First-principles data

1. lanthanum tantalate (space group P-4m2): PBE (remark: doubtful: it includes the strain energy of another functional's geometry) formation energy -3.04 eV per atom
2. Ag3NbSe4 (silver niobium selenide) (space group P-43m): HSE06 calculated smallest direct gap 2.554 eV
3. Ru-Cu-Al compound RuCuAl4 (space group P4/mmm): PET-OMAD-S (machine-learned potential) elastic constant C44 51.59 GPa
4. Mn-Pd-Al-Bi compound Mn4Pd2AlBi (space group Cm): PBEsol (remark: not the ground state) density of states within about 0.2 eV of the Fermi level 0.886 states/eV per atom, spin polarisation near the Fermi level -46.57 %, largest spin moment on one atom 3.442 μB
5. Fe-Sn compound Fe3Sn (space group Fm-3m): PET-OMat-S (machine-learned potential) lowest optical phonon at the zone centre (negative if imaginary) 163.3 cm⁻¹
6. SrCaNCl (space group R3m), +3.6% biaxial strain in the (0001) plane: r2SCAN mean electronic relative permittivity 4.269
7. tin monoxide (space group Pmn21), strained +0.75% in shear between [001] and [100]: PBE+D3(BJ) (remark: without LO-TO splitting) highest zone-center phonon 463 cm⁻¹
8. ordered Ge0.2Si0.8C (space group R3m): PBE volume 10.8 Å³ per atom
9. La3FeAl2O9 (lanthanum iron aluminum oxide) (space group P4/mmm), uniaxially strained by +2% along [001], zero transverse strain: PBEsol magnetic moment 0.17 μB per atom
10. SmPrCo17 (space group R3m): PBE volume 12.9 Å³ per atom
11. TiGeO4 (space group Pnc2): SevenNet-0 (machine-learned potential) volume 10.0 Å³ per atom
12. Al3P2As (space group P-3m1), biaxial ε∥ = +3%, (0001) plane: r2SCAN calculated band gap 0.00 eV
13. Gd-Hg-Cd compound GdHgCd (space group P63/mmc): PBE largest spin moment on one atom 6.853 μB
14. ordered Ge0.25Si0.75O2 (space group C2), -1.5% uniaxial strain parallel to [010]: PBEsol volume 14.6 Å³ per atom
15. La4AgFeO8 (lanthanum silver iron oxide) (space group Cmmm): PBE+U lattice constant a 5.715 Å, lattice constant b 12.56 Å, lattice constant c 5.915 Å
16. ordered HfSn0.5Si0.25Ge0.25O4 (space group P-4m2): r2SCAN (remark: doubtful: it includes the strain energy of another functional's geometry) formation energy -2.82 eV per atom
17. TaTiN (space group P4/nmm), +1% biaxial strain in the (100) plane: PBEsol density of states within about 0.2 eV of the Fermi level 0.983 states/eV per atom
18. tetragonal TaRu, at 3 GPa: optB88-vdW density of states within about 0.2 eV of the Fermi level 1.005 states/eV per atom, mean Fermi velocity 4.972 10⁵ m/s
19. ordered YSc1.5In0.5N3 (space group Cm): SevenNet-0 (machine-learned potential) bulk modulus 175 GPa
20. rock-salt zirconium nitride (space group Fm-3m): r2SCAN density of states at the Fermi level 0.325 states/eV per atom, mean Fermi velocity 10.52 10⁵ m/s
21. rock-salt yttrium nitride (space group Fm-3m): HSE06 calculated band gap 1.12 eV; vs observed: band gap 1.5 eV
22. MnGeO3 (space group R3c), -3.6% biaxial strain in the (0001) plane: PBE volume 10.0 Å³ per atom; vs observed: unstrained MnGeO3 (Pbca): volume 12.20 Å³/atom (diffraction)
23. γ-copper(I) iodide, biaxial ε∥ = +2%, (111) plane: RPBE+U hole mass (harmonic mean over directions) 0.601 m_e, energy relative to the unstrained cell 3.896 meV/atom, mean in-plane stress, positive in tension 1.037 GPa; vs observed: unstrained CuI (γ, F-43m): hole mass 1.4 m_e
24. Mg2CrAs2O9 (space group Iba2): r2SCAN magnetic moment 0.14 μB per atom